Calculated properties

Q: What does HSE06 give for Ta$_{4}$WC$_{2}$N$_{3}$ (P3m1)?
A: The volume per atom is 10.7 Å3/atom.

Task: estimate the PET-OMAD-S (machine-learned potential) result for GeSi$_{2}$ (Imma) (-1% biaxial strain in the (001) plane).
Answer: volume per atom 20.6 Å3/atom

Task: estimate the PBEsol result for Na$_{2}$H$_{2}$SSe (Pm).
Answer: volume per atom 17.7 Å3/atom

Q: What does PBEsol give for Ga3Al2P2Sb3 (R3m) (-0.5% biaxial strain in the (0001) plane)?
A: The volume per atom is 24.9 Å3/atom.

Task: estimate the HISS result for VTi3C4 (Cmmm).
Answer: volume per atom 9.5 Å3/atom

Q: What does HSE06 give for CuF$_{3}$ (R-3c) (+2.4% biaxial strain in the (10-10) plane)?
A: The volume per atom is 12.3 Å3/atom.

Q: What does AM05 give for CaAgCuSi2 (I-4m2) (at 4.5 GPa)?
A: The volume per atom is 16.4 Å3/atom.

Task: estimate the HSE06 result for CsRbLi$_{2}$Te$_{2}$ (P4mm).
Answer: volume per atom 34.2 Å3/atom

Q: What does vdW-DF3-opt2 give for ZnCd$_{2}$HgS$_{3}$Se (Pm)?
A: The volume per atom is 24.9 Å3/atom.

Task: estimate the r2SCAN+D4 result for monoclinic Ag$_{2}$CO$_{3}$.
Answer: volume per atom 12.2 Å3/atom
When Ag2CO3 (P21/m) is measured, the volume is 12.57 Å³/atom (diffraction).

Q: What does SevenNet-0 (machine-learned potential) give for Ga$_{2}$Te$_{3}$ (Cm)?
A: The volume per atom is 33.0 Å3/atom.

Task: estimate the HSE06 result for Ga$_{3}$Al$_{3}$P$_{2}$Sb$_{4}$ (P3m1).
Answer: volume per atom 26.1 Å3/atom